DFT results

crystal  symmetry  experiment  theory  volume [Å³ per atom]
CuPb2O2Br2  P21/m  -  r2SCAN+rVV10  21.2
uranium trioxide (UO3)  Pnma  UO3 (Pm-3m): volume 17.82 Å³/atom (diffraction)  r²SCAN  18.1
NbReO2(PO4)2  P-1  -  r²SCAN  12.4
potassium zinc oxide (K2ZnO2)  I4/mmm  -  PBE  21.1